| compound | symmetry | case | measured | theory | remark | result |
|---|---|---|---|---|---|---|
| PbFe | P6/mmm, hexagonal | spins up-up-down | - | AM05 | - | average DOS within approximately ±0.2 eV of the Fermi level 1.256 states/eV per atom; spin polarization near the Fermi level 8.83 %; maximum local spin moment 1.981 Bohr magnetons; relative energy ΔE (FM start = 0) 168.3 meV per Fe atom |
| Nb2NiSe6 | C2/m, monoclinic | - | - | optPBE-vdW | - | average DOS within approximately ±0.2 eV of the Fermi level 0.243 states/eV per atom |
| Ti3Sb | Cmcm, orthorhombic | - | - | r2SCAN+rVV10 | - | average DOS within approximately ±0.2 eV of the Fermi level 1.049 states/eV per atom |
| Ca2Au2Ga3Al | Cm | at 8 GPa | - | optB86b-vdW | - | average DOS within approximately ±0.2 eV of the Fermi level 0.293 states/eV per atom |
| FeB | Pnma, orthorhombic | spins ferromagnetic | FeB (Pnma): ordered moment 1.1 μB (for Fe, 4 K, magnetisation) | r2SCAN | - | average DOS within approximately ±0.2 eV of the Fermi level 0.603 states/eV per atom; spin polarization near the Fermi level -32.16 %; maximum local spin moment 1.901 Bohr magnetons |
| BaLa2Ir | R-3m | - | - | r2SCAN | - | average DOS within approximately ±0.2 eV of the Fermi level 0.876 states/eV per atom |
| YZn2O6 | P-31m | - | - | TPSS | doubtful: the cells may be in different spin or electronic states, so their differences needn't come from the stated change | average DOS within approximately ±0.2 eV of the Fermi level 1.358 states/eV per atom |
| 2H-VS2 | P63/mmc, hexagonal | - | - | rev-vdW-DF2 | - | average DOS within approximately ±0.2 eV of the Fermi level 0.561 states/eV per atom; spin polarization near the Fermi level -34.88 %; Voigt–Reuss–Hill shear modulus 28.97 GPa; aggregate Young's modulus Y (VRH) 72.98 GPa; maximum local spin moment 0.701 Bohr magnetons; energy difference ΔE with respect to the octahedral 1T phase -2.87 meV atom⁻¹ |
| GdGa2 | P6/mmm | +1% uniaxial strain along [1-100] | - | r2SCAN | - | average DOS within approximately ±0.2 eV of the Fermi level 0.358 states/eV per atom; avg. Fermi velocity vF 6.448 10⁵ m/s; spin polarization near the Fermi level -7.16 %; maximum local spin moment 6.874 Bohr magnetons; energy relative to the unstrained structure 1.072 meV atom⁻¹; σ (uniaxial, tension positive) 1.721 GPa |
| HgSiSe | P3m1, trigonal | - | - | PBEsol | - | average DOS within approximately ±0.2 eV of the Fermi level 0.293 states/eV per atom; avg. Fermi velocity vF 8.396 10⁵ m/s; Voigt–Reuss–Hill shear modulus 13.97 GPa; aggregate Young's modulus Y (VRH) 38.10 GPa; C11 76.87 GPa; C12 25.17 GPa |
| Pd2TeSe6 | P-31m, trigonal | - | - | PBEsol | doubtful | average DOS within approximately ±0.2 eV of the Fermi level 0.425 states/eV per atom |
| Ag3Cr | Pm-3m, cubic | - | - | HSE06 | - | average DOS within approximately ±0.2 eV of the Fermi level 0.231 states/eV per atom; spin polarization near the Fermi level -32.38 %; maximum local spin moment 4.073 Bohr magnetons |
| Hf3Ge2 | P4/mbm, tetragonal | -3.6% biaxial strain in the (001) plane | - | PBEsol | - | average DOS within approximately ±0.2 eV of the Fermi level 0.688 states/eV per atom; energy relative to the unstrained structure 40.88 meV atom⁻¹; direction-averaged in-plane stress σip (positive for tension) -10.72 GPa |
| MoB3 | R-3m, rhombohedral | - | - | rMS-RPBEl | - | average DOS within approximately ±0.2 eV of the Fermi level 0.255 states/eV per atom |
| Dy4SiSe3 | I4/mmm, tetragonal | - | - | HLE17 | - | average DOS within approximately ±0.2 eV of the Fermi level 1.923 states/eV per atom; spin polarization near the Fermi level -91.51 %; maximum local spin moment 4.174 Bohr magnetons |
| Ti3Fe2Pd | P4/mmm | +2% biaxial strain in the (001) plane | - | SG4 | - | average DOS within approximately ±0.2 eV of the Fermi level 0.827 states/eV per atom; energy relative to the unstrained structure 8.085 meV atom⁻¹; direction-averaged in-plane stress σip (positive for tension) 4.262 GPa |
| Mn6FeInO2 | Fm-3m | - | - | revTPSS | - | average DOS within approximately ±0.2 eV of the Fermi level 0.571 states/eV per atom; spin polarization near the Fermi level 1.95 %; maximum local spin moment 3.279 Bohr magnetons |
| Ta2N | P-31m, trigonal | -2.4% uniaxial strain along [1-100] | - | r2SCAN | - | average DOS within approximately ±0.2 eV of the Fermi level 0.335 states/eV per atom; σ (uniaxial, tension positive) -8.710 GPa |
| Sn2IrMg | Cmcm, orthorhombic | +3% uniaxial strain along [001] | - | HSE06 | - | average DOS within approximately ±0.2 eV of the Fermi level 0.210 states/eV per atom |
| ordered Ta0.5Nb1.5NiSi2 | Cm, monoclinic | - | - | LDA | - | average DOS within approximately ±0.2 eV of the Fermi level 0.273 states/eV per atom |
| MoCl3 | Pm-3m | at 0.5 GPa | - | WC | - | average DOS within approximately ±0.2 eV of the Fermi level 1.210 states/eV per atom; avg. Fermi velocity vF 3.868 10⁵ m/s |
| Sn2Co | I4/mcm, tetragonal | - | - | vdW-DF3-opt2 | - | average DOS within approximately ±0.2 eV of the Fermi level 0.508 states/eV per atom |
| HgBeP | P63/mmc | - | - | optPBE-vdW | - | average DOS within approximately ±0.2 eV of the Fermi level 0.356 states/eV per atom |
| AgNiS2 | P63/mmc | +1.5% biaxial strain in the (0001) plane | - | MS2 | - | average DOS within approximately ±0.2 eV of the Fermi level 0.652 states/eV per atom |